Computed values

CdSnMg2Te4 [I-4] was studied in PET-MAD-S 1.6 (machine-learned potential), where its second-order elastic constant C44 equals 1.73 GPa, its Hill-averaged Poisson ratio equals 0.446, its polycrystalline longitudinal sound velocity equals 2.963 km s⁻¹, its transverse elastic wave velocity in the polycrystal equals 0.923 km s⁻¹ and its Debye characteristic temperature from elastic data equals 94.00 K.
Within DFT-r2SCAN, AgAuSn [F-43m] is found to have a second-order elastic constant C44 of 9.45 GPa, a Hill-averaged Poisson ratio of 0.460, a polycrystalline longitudinal sound velocity of 2.980 km s⁻¹, a transverse elastic wave velocity in the polycrystal of 0.812 km s⁻¹ and a Debye characteristic temperature from elastic data of 97.90 K.
Y2AuMg [Fm-3m] was studied in DFT-PBEsol, where its second-order elastic constant C44 equals 34.24 GPa, its Hill-averaged Poisson ratio equals 0.330, its polycrystalline longitudinal sound velocity equals 3.838 km s⁻¹, its transverse elastic wave velocity in the polycrystal equals 1.933 km s⁻¹ and its Debye characteristic temperature from elastic data equals 224.3 K.
MoRu2Zn [Fm-3m] was studied in AM05, where its second-order elastic constant C44 equals 122.6 GPa, its Hill-averaged Poisson ratio equals 0.331, its polycrystalline longitudinal sound velocity equals 6.131 km s⁻¹, its transverse elastic wave velocity in the polycrystal equals 3.079 km s⁻¹ and its Debye characteristic temperature from elastic data equals 429.5 K.
Within DFT-r2SCAN, ZnIn2GeAs4 [I-42m] (remark: doubtful: differences from other cells or methods may come from unequal k-meshes, smearings or other settings) is found to have a second-order elastic constant C44 of 45.89 GPa.
TaRu3 [Pm-3m] was studied in HISS, where its second-order elastic constant C44 equals 201.1 GPa, its Hill-averaged Poisson ratio equals 0.329, its polycrystalline longitudinal sound velocity equals 5.917 km s⁻¹, its transverse elastic wave velocity in the polycrystal equals 2.984 km s⁻¹ and its Debye characteristic temperature from elastic data equals 411.9 K.
Within PET-OMat-S (machine-learned potential), Mg4CuPdGe2 [P-6m2] is found to have a second-order elastic constant C44 of 30.80 GPa, a Hill-averaged Poisson ratio of 0.295, a polycrystalline longitudinal sound velocity of 4.722 km s⁻¹, a transverse elastic wave velocity in the polycrystal of 2.547 km s⁻¹ and a Debye characteristic temperature from elastic data of 322.4 K.
VSi2 [I4/mmm] (on the lattice of VGe2) was studied in PET-OMat-S (machine-learned potential), where its second-order elastic constant C44 equals 124.0 GPa, its Hill-averaged Poisson ratio equals 0.190, its polycrystalline longitudinal sound velocity equals 7.478 km s⁻¹, its transverse elastic wave velocity in the polycrystal equals 4.625 km s⁻¹ and its Debye characteristic temperature from elastic data equals 616.8 K. When unstrained VSi2 (P6222) is measured, the Poisson's ratio is 0.158 (single crystal, Hill average of measured single-crystal elastic constants), the transverse speed of sound is 5.535 km/s (ultrasonic) and the Debye temperature is 560 K (calorimetric). When unstrained VSi2 (P6422) is measured, the longitudinal speed of sound is 8.76 km/s (by ultrasonic measurement).
Within PET-OMat-S (machine-learned potential), BaYPdNiO5 [P4mm] is found to have a second-order elastic constant C44 of 26.03 GPa, a Hill-averaged Poisson ratio of 0.327, a polycrystalline longitudinal sound velocity of 5.360 km s⁻¹, a transverse elastic wave velocity in the polycrystal of 2.717 km s⁻¹ and a Debye characteristic temperature from elastic data of 380.2 K.
Pt2CoAl3 [P4/mmm] was studied in PET-OMat-S (machine-learned potential), where its second-order elastic constant C44 equals 77.30 GPa, its Hill-averaged Poisson ratio equals 0.378, its polycrystalline longitudinal sound velocity equals 4.757 km s⁻¹, its transverse elastic wave velocity in the polycrystal equals 2.104 km s⁻¹ and its Debye characteristic temperature from elastic data equals 295.7 K.
Sc4MgZnGa2 [P4/mmm] was studied in SevenNet-0 (machine-learned potential), where its second-order elastic constant C44 equals 25.17 GPa, its Hill-averaged Poisson ratio equals 0.409, its polycrystalline longitudinal sound velocity equals 4.622 km s⁻¹, its transverse elastic wave velocity in the polycrystal equals 1.812 km s⁻¹ and its Debye characteristic temperature from elastic data equals 225.7 K.
SbGaCl6 [R-3] was studied in SevenNet-0 (machine-learned potential), where its second-order elastic constant C44 equals 19.45 GPa, its Hill-averaged Poisson ratio equals 0.142, its polycrystalline longitudinal sound velocity equals 3.361 km s⁻¹, its transverse elastic wave velocity in the polycrystal equals 2.171 km s⁻¹ and its Debye characteristic temperature from elastic data equals 237.2 K.
Within MACE-MPA-0+D3(BJ) (machine-learned potential), ZnInPSe [R3m] is found to have a second-order elastic constant C44 of 21.75 GPa, a Hill-averaged Poisson ratio of 0.335, a polycrystalline longitudinal sound velocity of 4.513 km s⁻¹, a transverse elastic wave velocity in the polycrystal of 2.250 km s⁻¹ and a Debye characteristic temperature from elastic data of 259.4 K.
BaCdIrZn6 [P3m1] was studied in PET-OMat-S (machine-learned potential), where its second-order elastic constant C44 equals 17.99 GPa, its Hill-averaged Poisson ratio equals 0.386, its polycrystalline longitudinal sound velocity equals 3.048 km s⁻¹, its transverse elastic wave velocity in the polycrystal equals 1.311 km s⁻¹ and its Debye characteristic temperature from elastic data equals 163.9 K.
Pd2Co3Pt2Ni [I-4m2] was studied in PET-OMat-S (machine-learned potential), where its second-order elastic constant C44 equals 112.9 GPa, its Hill-averaged Poisson ratio equals 0.270, its polycrystalline longitudinal sound velocity equals 4.620 km s⁻¹, its transverse elastic wave velocity in the polycrystal equals 2.593 km s⁻¹ and its Debye characteristic temperature from elastic data equals 362.5 K.
Within PET-OMAD-S (machine-learned potential), Sc8AsP3Te4 [R-3m] is found to have a second-order elastic constant C44 of 70.10 GPa, a Hill-averaged Poisson ratio of 0.222, a polycrystalline longitudinal sound velocity of 5.634 km s⁻¹, a transverse elastic wave velocity in the polycrystal of 3.366 km s⁻¹ and a Debye characteristic temperature from elastic data of 399.7 K.
Within optB86b-vdW, Sc2RuAu [Fm-3m] is found to have a second-order elastic constant C44 of 54.69 GPa, a Hill-averaged Poisson ratio of 0.384, a polycrystalline longitudinal sound velocity of 4.444 km s⁻¹, a transverse elastic wave velocity in the polycrystal of 1.928 km s⁻¹ and a Debye characteristic temperature from elastic data of 249.5 K.
Within DFT-r2SCAN, Hg3S2Se [R3m] is found to have a second-order elastic constant C44 of 11.84 GPa, a Hill-averaged Poisson ratio of 0.383, a polycrystalline longitudinal sound velocity of 3.118 km s⁻¹, a transverse elastic wave velocity in the polycrystal of 1.359 km s⁻¹ and a Debye characteristic temperature from elastic data of 152.0 K.
Within MACE-MPA-0 (machine-learned potential), Ta8In [I4/mmm] is found to have a second-order elastic constant C44 of 65.03 GPa, a Hill-averaged Poisson ratio of 0.382, a polycrystalline longitudinal sound velocity of 4.029 km s⁻¹, a transverse elastic wave velocity in the polycrystal of 1.758 km s⁻¹ and a Debye characteristic temperature from elastic data of 223.1 K.
Within DFT-PBEsol, KHI2 [R-3m] is found to have a second-order elastic constant C44 of 0.97 GPa.
Within PET-OMat-S (machine-learned potential), Hf6Bi2As [P-62m] (on the lattice of Hf6Sb2As) is found to have a second-order elastic constant C44 of 68.99 GPa, a Hill-averaged Poisson ratio of 0.368, a polycrystalline longitudinal sound velocity of 3.622 km s⁻¹, a transverse elastic wave velocity in the polycrystal of 1.654 km s⁻¹ and a Debye characteristic temperature from elastic data of 200.9 K.
CoIn2 [Fm-3m] was studied in DFT-PBEsol, where its second-order elastic constant C44 equals 36.02 GPa, its Hill-averaged Poisson ratio equals 0.322, its polycrystalline longitudinal sound velocity equals 4.257 km s⁻¹, its transverse elastic wave velocity in the polycrystal equals 2.183 km s⁻¹ and its Debye characteristic temperature from elastic data equals 272.8 K.
Cu6SbSn [P-6m2] was studied in SevenNet-l3i5 (machine-learned potential), where its second-order elastic constant C44 equals 23.77 GPa, its Hill-averaged Poisson ratio equals 0.442, its polycrystalline longitudinal sound velocity equals 3.688 km s⁻¹, its transverse elastic wave velocity in the polycrystal equals 1.193 km s⁻¹ and its Debye characteristic temperature from elastic data equals 165.3 K.
K2AgAuSe2 [P-6m2] was studied in DFT-r2SCAN, where its second-order elastic constant C44 equals 13.82 GPa, its Hill-averaged Poisson ratio equals 0.293, its polycrystalline longitudinal sound velocity equals 3.205 km s⁻¹, its transverse elastic wave velocity in the polycrystal equals 1.734 km s⁻¹ and its Debye characteristic temperature from elastic data equals 191.4 K.